According to PBEsol, LiAg3I4 in I-42m has a volume of 33 Å3/atom. At the PBEsol level, Mo2RhC in No. 194 shows an electronic density of states near the Fermi level (within about 0.2 eV) of 0.725 states/eV per atom, a Voigt–Reuss–Hill shear modulus of 118.7 GPa, an aggregate Young's modulus Y (VRH) of 311.9 GPa, a C11 of 438.3 GPa, a C12 of 163.7 GPa and a C13 of 212.3 GPa. At the r2SCAN level, Zn2SiGePAs3 in No. 1 shows an ε_s of 13. At the PBEsol level, double perovskite Ba2MgMoO6 shows a calculated band gap of 2.2 eV. In the lab, Ba2MgMoO6 (Fm-3m) shows a band gap of 2.7 eV (powder, diffuse reflectance). According to r2SCAN+D3(BJ)-ATM+SOC, GeTiO4 in No. 9 (+2% biaxial strain in the (100) plane) (remark: doubtful: the cells may differ in a second way, such as a distortion that only some of them made, so their differences needn't come from the stated change) has a calculated band gap of 4.7 eV. At the vdW-DF3-opt1 level, CoNiB2 in No. 31 shows a volume of 8 Å3/atom. According to r2SCAN, Ca2SbF in Pmmn has a reciprocal of the direction-averaged inverse hole effective mass of 0.333 m₀. According to PBEsol, SrPt2Hg3 in No. 191 has an E_form of -0.4 eV per atom. According to HSEsol, Sr2AuZn in R3m (remark: without LO-TO splitting) has a top zone-centre optical mode of 164 cm^-1. According to r2SCAN+D3(BJ), LuHTeSe in No. 6 (on the lattice of YHTeSe) has a calculated band gap of 1.4 eV. At the AM05 level, SrCaNi2Ag2Si4 in C222 shows an electronic density of states near the Fermi level (within about 0.4 eV) of 0.530 states/eV per atom and a mixing enthalpy with respect to I-4m2 CaNiAgSi2 and I-4m2 SrNiAgSi2 of 3.859 meV atom⁻¹. According to r2SCAN, TiAuZn in No. 164 (on the lattice of TiRhZn) has a mean NN distance of 2.554 Å and a ⟨d_NN⟩ (Au site, 14-fold coordination) of 2.911 Å. At the optB86b-vdW level, NaAlSnTeSe3 in No. 1 (at 6 GPa) shows a volume of 24 Å3/atom. According to HSE12s, ScHf3C2S2 in P3m1 has a calculated band gap of 0.0 eV. According to r2SCAN+SOC, 9R-BaRuO3 in R-3m (+1.6% uniaxial strain along [0001], other dimensions held) has an electronic density of states near the Fermi level (within about 0.4 eV) of 0.581 states/eV per atom, a strain energy of 2.830 meV atom⁻¹ and a uniaxial tensile stress (negative in compression) of 4.011 GPa. At the rev-vdW-DF2 level, Mn3PtAs in P-4m2 shows a calculated band gap of 0.0 eV.